ordered Hf<sub>0.125</sub>Ti<sub>0.875</sub>Si in Cm, No. 8, under uniaxial strain of -0.8% in the [010] direction
functional: r²SCAN
atomic volume: 15 A^3/atom

Li<sub>2</sub>MnOF<sub>3</sub> in C2/m, No. 12
functional: PBE+U
atomic volume: 11 A^3/atom

potassium cadmium trichloride in Pm-3m, No. 221
functional: GGA-PBE
atomic volume: 29 A^3/atom

PtNi3Si4 in Cmc21
functional: GGA-PBE
atomic volume: 13 A^3/atom

bcc titanium, P = 2 GPa
functional: r²SCAN
atomic volume: 17 A^3/atom
experiment: Ti (Im-3m) at ambient pressure: volume 17.68 Å³/atom (298 K, diffraction)

Ge<sub>2</sub>Si in P3m1, No. 156, under uniaxial strain of +1% in the [11-20] direction
functional: Tersoff (force field)
atomic volume: 22 A^3/atom

delta-CsPbI3 in Pnma
functional: SevenNet-0 (machine-learned potential)
atomic volume: 49 A^3/atom
experiment: volume 44.39 Å³/atom (293 K, diffraction)

Pt2AuAg in P2/m, -0.75% biaxial strain in the (001) plane
functional: GGA-PBEsol
atomic volume: 16 A^3/atom

Ag<sub>5</sub>AuIn<sub>2</sub> in C222, No. 21, under uniaxial strain of +1.6% in the [010] direction
functional: LDA
atomic volume: 17 A^3/atom

Li2TaVO6 in P4/m
functional: SevenNet-l3i5 (machine-learned potential)
atomic volume: 11 A^3/atom

L12 NbRu<sub>3</sub> in Pm-3m, No. 221
functional: r²SCAN+rVV10
atomic volume: 14 A^3/atom

NbCrC in P4/nmm, No. 129
functional: MACE-MPA-0 (machine-learned potential)
atomic volume: 12 A^3/atom